DFT results

With LDA, we obtain for monoclinic RuAgCu2 (space group P2/m) an atomic volume of 13 A^3/atom. Calculations on tetragonal CrAlF6 (space group P4/mmm) (P4/mmm-type order, 67% pairs of dissimilar atoms) with SevenNet-0 (machine-learned potential) yield an atomic volume of 13 A^3/atom. Calculations on C6H8O4 (space group P1) (at 2 GPa) with r2SCAN+D3(BJ) yield an atomic volume of 8 A^3/atom. In experiments on C6H8O4 (P1) at ambient pressure, the volume is 9.21 Å³/atom (293 K, diffraction). Calculations on tetragonal NbPt2Ni (space group I4/mmm) with HISS yield an atomic volume of 14 A^3/atom. Calculations on tetragonal V6MoFe (space group P4/mmm) ((001) plane strained biaxially by +2.4%) with PET-OMat-S (machine-learned potential) yield an atomic volume of 14 A^3/atom. With MACE-MPA-0 (machine-learned potential), we obtain for trigonal Pb3SSeTe (space group P3m1) an atomic volume of 31 A^3/atom. Calculations on rhombohedral ordered ErTe0.5S0.5 (space group R-3m) with HSE06 (remark: doubtful) yield an atomic volume of 24 A^3/atom. Calculations on cubic germanium(II) telluride with PBEsol yield an atomic volume of 26 A^3/atom. Measurements on it find a volume of 27.16 Å³/atom (diffraction). Calculations on monoclinic MoIrNi (space group P21/m) with MACE-MPA-0 (machine-learned potential) yield an atomic volume of 14 A^3/atom. Calculations on trippkeite copper(II) metaarsenite ((110) plane strained biaxially by +0.75%) with r2SCAN+D3(BJ) yield an atomic volume of 15 A^3/atom. Experiment gives unstrained CuAs2O4 (P42/mbc) a volume of 14.69 Å³/atom (diffraction). Calculations on cubic TiCoCuZn (space group F-43m) with HSEsol yield an atomic volume of 13 A^3/atom. With LDA, we obtain for hexagonal iron monostannide (space group P6/mmm) an atomic volume of 16 A^3/atom. In experiments on FeSn (P6/mmm), the volume is 18.15 Å³/atom (diffraction).